Zr2N2O [I4/mmm], external pressure of 4.5 GPa / MS2 / computed bandgap 1.95 eV
zinc telluride [P3m1] / Stillinger-Weber (force field) / cell volume per atom 28.4 Å³ per atom; vs experimental value: ZnTe (F-43m): volume 28.08 Å³/atom (diffraction)
intermetallic CaZn5 [P6/mmm] / PET-OMAD-S (machine-learned potential) / E_f -0.25 eV per atom; vs experimental value: formation enthalpy -33 kcal/mol (hexagonal, 298 K)
Cu3N [Pm-3m], -3.6% uniaxial strain along [001] / PBEsol+U / lowest zone-center optical phonon frequency (negative if imaginary) 89.55 cm^-1
MoReS4 [P-6m2] / DFT-PBE / net magnetization 0.06 μB per atom
intermetallic AgCu4 [C2/m], (100) in-plane biaxial strain of +2% / EAM (force field) / cell volume per atom 13.1 Å³ per atom
TiMoS4 [P-6m2], -3% biaxial strain in the (0001) plane / r2SCAN+D3(BJ) / cell volume per atom 17.5 Å³ per atom
CdP4 [P21/c], +0.75% uniaxial strain along [001] / SevenNet-0 (machine-learned potential) / strain energy 0.111 meV atom⁻¹ / uniaxial stress σ (positive in tension) 0.237 GPa
intermetallic LuVMo2 [P2/m] / DFT-r2SCAN / mean density of states in a window of roughly ±0.2 eV centred on E_F 0.927 states/eV per atom / average electron speed at the Fermi level 3.822 10⁵ m/s
C15 CaPd2 [Fd-3m] / r2SCAN+rVV10 / mean density of states in a window of roughly ±0.2 eV centred on E_F 0.511 states/eV per atom
Sn2NbS5Se [P3m1] / r2SCAN+D3(BJ) / E_f -0.74 eV per atom
Ge2SbS2I3 [Cmcm], at 2 GPa / rev-vdW-DF2 / cell volume per atom 26.3 Å³ per atom
NbTaScYO8 [P2], -3.6% strain along the [001] axis, no transverse cell relaxation / DFT-r2SCAN / avg. NN distance r_NN 1.943 Å / minimum first-shell distance around O 1.861 Å / distance from oxygen to the furthest atom in its first coordination sphere 2.466 Å
2H delafossite copper aluminum dioxide, (0001) in-plane biaxial strain of -1.2% / rigid-ion Morse (force field) / strain energy 3.550 meV atom⁻¹ / average in-plane stress (tensile positive) -4.943 GPa
InGaAlN3 (indium gallium aluminum nitride) [P3m1], +1.2% axial strain in the [0001] direction / MACE-MPA-0 (machine-learned potential) / cell volume per atom 12.7 Å³ per atom
rutile titanium(IV) oxide [P4_2/mnm] / DFT (LDA) / lowest zone-center optical phonon frequency (negative if imaginary) 95.85 cm^-1
RuCo2Cu [Imm2], -3% uniaxial strain along [010] / DFT-PBEsol / distance from cobalt to the furthest atom in its first coordination sphere 2.571 Å / mean transverse strain ε_trans 0.793 %
GeSi2O6 [C2], +1% uniaxial strain along [100] / PET-OMat-S (machine-learned potential) (remark: without LO-TO splitting) / maximum zone-center phonon frequency (no LO-TO splitting) 1094 cm^-1
NiAs-type MgSe [P63/mmc] / PET-OMAD-S+D3(BJ) (machine-learned potential) / total energy with respect to the NaCl-type structure 8.33 meV atom⁻¹
intermetallic Ni2Al [P-3m1] / vdW-DF (remark: doubtful: it includes the strain energy of another functional's geometry) / E_f -0.48 eV per atom
VHfS3Se, 2D sheet / DFT (LDA) / net magnetization 0.06 μB per atom
ordered GaTe0.5Se0.5 [P3m1] / r2SCAN+D3(BJ) (remark: doubtful: it includes the strain energy of another functional's geometry) / E_f -0.52 eV per atom
Mo4S3Se3Te2 [P3m1] / DFT (LDA) (remark: doubtful: the gap is so narrow that the bands may be inverted) / conduction-band effective mass 0.58 m_0
α-PbO2-type germanium(IV) oxide / DFT-PBE (remark: doubtful) / ΔE relative to P3221 39.35 meV atom⁻¹
AlNbO4 [P-4m2] / rev-vdW-DF2 / computed lowest direct bandgap 2.189 eV
ordered Al0.25Ga0.75Sb [P-43m] / DFT-r2SCAN / computed lowest direct bandgap 0.771 eV
HfSc3N4 [Pm-3m] / DFT-PBE / lowest zone-center optical phonon frequency (negative if imaginary) 191.9 cm^-1
zincblende boron monophosphide [F-43m] / DFT-r2SCAN / conduction-band effective mass 0.30 m_0; vs experimental value: electron mass 0.67 m_e (zincblende, 300 K)
Mn2RhCo5B2 (manganese rhodium cobalt boride) [P4/mbm] / DFT-PBE / unit cell dimension a 8.699 Å / lattice constant c 2.822 Å
ordered Ge1.5Si1.5N4 [R3], +0.5% axial strain in the [0001] direction / DFT-PBE (remark: doubtful) / m_h* (harmonic average over directions) 1.380 m_0
Ba2FeVO6 [Pmm2], -1.5% biaxial strain in the (100) plane / DFT-PBEsol / mean density of states in a window of roughly ±0.2 eV centred on E_F 0.264 states/eV per atom / spin polarization around the Fermi energy -37.74 % / maximum site-projected spin moment 2.907 Bohr magnetons / average in-plane stress (tensile positive) -2.334 GPa
arsenic(V) fluoride [I4/m] / PBE+D3(BJ) (remark: without LO-TO splitting) / maximum zone-center phonon frequency (no LO-TO splitting) 728 cm^-1